Calculated properties

hexagonal YSi$_2$ (11-20), 4.1 Å thick by DFT (PBEsol) → electronic density of states near the Fermi level (within about 0.2 eV) 0.835 states/eV per atom
TiRu (110) (Pm-3m, No. 221), 10.7 Å thick by DFT (PBEsol) → work function φ 4.58 eV
TaS2, sheet by DFT (PBEsol) → work function φ 5.97 eV
FeNi (100) (C2/m, No. 12), 8.1 Å thick by DFT (PBEsol) → theoretical band gap 0.00 eV
Al$_3$AuCo (11-20) (P3m1, No. 156), 6.1 Å thick by DFT (LDA) → surface energy γ 1.70 J m⁻²
InTi$_2$C (11-20) (P6$_3$/mmc, No. 194), 4.7 Å thick by DFT (r2SCAN) → electronic density of states near the Fermi level (within about 0.2 eV) 0.726 states/eV per atom
beta-FeB (Pnma) by DFT (PBEsol) → length of lattice vector a 5.349 Å, length of lattice vector b 2.942 Å, lattice parameter c 3.969 Å, crystallographic density D$_x$ 7.088 g/cc, mean distance to the closest neighbouring atom 1.958 Å, shortest interatomic distance d$_{min}$ 1.792 Å; vs expt.: a = 5.505 Å (powder XRD, on the paper's own axes), density = 6.75 g/cm³
AlInTe$_3$ (0001) (R-3, No. 148), 13.0 Å thick by DFT (PBEsol) (remark: doubtful) → work function φ 5.39 eV
211 MAX phase AlZr$_2$C by DFT (r2SCAN) → electronic density of states near the Fermi level (within about 0.4 eV) 0.349 states/eV per atom
Zn$_2$SrSb$_2$ (10-11) (P-3m1, No. 164), 10.4 Å thick by PET-OMat-S (machine-learned potential) → surface energy γ 0.45 J m⁻²
cubic BAs (F-43m, No. 216), neutral B on the As site (B$_{\mathrm{As}}$), 32 atoms/cell by DFT (r2SCAN) → mean radial displacement of the defect's first coordination shell (positive outward) -0.242 Å, largest atomic shift in the host crystal 0.242 Å
chalcopyrite NaPN$_2$ (110), 7.0 Å thick by DFT (LDA) (remark: doubtful: it includes the strain energy of another functional's geometry) → surface energy γ 1.75 J m⁻²
GeSiN$_2$O (001) (P2$_1$, No. 4), 14.4 Å thick by DFT (PBEsol) → surface energy γ 1.59 J m⁻²
zinc blende GaN, Si at the Ga position (Si$_{\mathrm{Ga}}$), 1 in every 27 substituted by r2SCAN+rVV10 → ΔE$_{sub}$ 0.19 eV
β-Sn3N4 (P63/m), (0001) surface, 3.4 Å film by DFT (PBEsol) → mean distance to the closest neighbouring atom 2.012 Å, slab thickness between the outermost nuclei 3.018 Å, shortest interatomic distance d$_{min}$ 1.998 Å
Ca4SeO3 (Pm-3m) by MACE-MPA-0 (machine-learned potential) → elastic Debye temperature θ$_D$ 512.7 K
Sc$_2$Ge$_2$Te$_5$ (P-3m1, No. 164), neutral interstitial H (H$_{\mathrm{i}}$), 36-atom supercell, elemental reference states by MACE-MPA-0 (machine-learned potential) (remark: doubtful: it includes the strain energy of another functional's geometry) → energy of formation 1.93 eV
Ni$_2$GeSi (010) (Pmc2$_1$, No. 26), 5.7 Å thick by RPBE → work function φ 3.89 eV
orthorhombic PtSi (100), 8.4 Å thick by PET-OMat-S (machine-learned potential) → surface energy γ 1.32 J m⁻²
HfO2 (Pbca), (001) surface, 15.3 Å film by rSCAN → E$_{vac}$ − E$_{CBM}$ 3.50 eV; vs expt.: HfO2 (phase not stated): electron affinity = 2.5 eV
Pd$_3$Rh$_2$Fe$_5$ (P4/mmm, No. 123) by PW91 → electronic density of states near the Fermi level (within about 0.4 eV) 0.968 states/eV per atom, spin polarization near E$_F$ -40.42 %, maximum atom-resolved spin moment 3.097 μ_B
Al$_6$Cu$_2$Ru (P-3m1, No. 164), Mn at the Cu position (Mn$_{\mathrm{Cu}}$), 1 in every 8 substituted by revTPSS → electronic density of states near the Fermi level (within about 0.4 eV) 0.423 states/eV per atom, spin polarization near E$_F$ -1.22 %, total spin magnetic moment of the cell 2.46 μ_B, maximum atom-resolved spin moment 2.305 μ_B
Lu3AlO6 (Cm) by DFT (PBEsol) → formation energy from the elements -3.32 eV per atom
L10 PtNi by DFT (r2SCAN) → electronic density of states near the Fermi level (within about 0.4 eV) 1.038 states/eV per atom, spin polarization near E$_F$ -62.61 %, maximum atom-resolved spin moment 1.004 μ_B; vs expt.: Ni0.5Pt0.5 (alloy, Fm-3m): ordered moment = 0.28 μB (for Ni, magnetic diffuse neutron scattering)